First-principles data

Crystal; Symmetry; System; Functional; Result; measured
Zr2Pt2GeC; R3m; -; r²SCAN; formation enthalpy -0.35 eV per atom; -
ZnAu2Pt; Cmm2, no. 35; -; LDA; density of states within about 0.4 eV of the Fermi energy 0.306 states/eV per atom; -
ScBrI2; C2/m; at 6 GPa; rVV10; minimum optical phonon frequency ω_min at the Γ point (imaginary modes negative) 44.34 cm^-1; -
zircon-type VScO4; I41/amd, no. 141; pressure: 6 GPa; HISS; computed Eg 5.11 eV; VScO4 (I41/amd) at ambient pressure: optical gap 3.49 eV (77 K, lowest band of the luminescence excitation spectrum)
Sc4NiIr3; I4/mmm; -; PBEsol+DMFT; computed Eg 0.00 eV; -
PbMg3SSe3; Pmm2; -; LDA; computed Eg 0.96 eV; -
MgAl2SnO6; R3; +0.5% biaxial strain in the (0001) plane; GGA-PBEsol; total (electronic + ionic) dielectric constant 11.4; -
GaIn2BP4; Pm; -; PET-OMat-S (machine-learned potential); atomic volume 20.6 Å³ per atom; -
ScClI2; C2/m, no. 12; -; rev-vdW-DF2; atomic volume 35.6 Å³ per atom; -
AlZnScO4; R3m, no. 160; -; PET-OMat-S (machine-learned potential); bulk modulus B0 171 GPa; -
Hf4Se7S; Cm, no. 8; -; HSE; computed smallest direct gap 1.246 eV; -
CdKCs2F6; C2/m, no. 12; -; HSE; computed Eg 0.00 eV; -